DFT results

Ba2CaB2SeS5 (space group Cm, monoclinic) by HSE => calculated energy band gap 3.02 eV
NbPt2 (space group I4/mmm) by r2SCAN+SOC => calculated energy band gap 0.00 eV
strontium pyrotantalate (space group Cmcm, orthorhombic) by evGW0@r2SCAN => calculated energy band gap 5.04 eV; vs expt.: band gap = 4.6 eV
B2PAs (space group P-4m2, tetragonal), +0.75% (100) biaxial strain by HSE => calculated energy band gap 1.73 eV
CsISO2 (space group Cm, monoclinic) by HSE => calculated energy band gap 4.05 eV
Ag2ScInS4 (space group I-4, tetragonal) by mTASK => calculated energy band gap 2.67 eV
Mg4ZnCdO6 (space group C2/m, monoclinic) by vdW-DF2 => calculated energy band gap 2.25 eV
GeTeI (space group P-1) by HSE06+D3(BJ) => calculated energy band gap 0.63 eV